First-principles data

At the HSE06+D3(BJ) level, an isolated sheet of indium monoselenide (space group R3m, rhombohedral) (2 layers) shows a CBM depth below vacuum of 4.25 eV. Measurements on InSe (layered, R3m) find an electron affinity of 4.45 eV (few layers).
According to PBEsol, a (001) film of CeTe (about 12 Å thick, with S for the outermost Te) has an E_vac − EF of 2.41 eV.
At the optB86b-vdW level, Hf substituting for Zr (11-fold site) in Zr6CuBi2 (space group P-62m) (16.7% Hf) shows a DOS near EF (about ±0.4 eV) of 0.800 states/eV per atom.
At the r²SCAN level, ordered Mg₀.₂Zn₀.₈O (space group I4/mmm, tetragonal) shows a formation energy per atom of -1.82 eV/atom.
At the PET-OMAD-S (machine-learned potential) level, an isolated sheet of Janus PtSSe (space group P3m1, trigonal) (1 layer) (remark: doubtful: it includes the strain energy of another functional's geometry) shows a formation energy per atom of -0.38 eV/atom.
At the RPBE level, InSc₂YN₄ (space group I4/mmm, tetragonal) shows a calculated Eg (direct) of 0.679 eV.
According to PBE, the (100) surface of CoNiSi4 (space group C2/m) (12.4 Å film) has a DOS near EF (about ±0.2 eV) of 0.266 states/eV per atom.
At the SevenNet-0 (machine-learned potential) level, gallium oxide (space group Pbcn, orthorhombic) shows an average volume per atom of 9.8 Å3/atom. As measured, Ga2O3 (C2/m) has a volume of 10.44 Å³/atom (273 K, diffraction).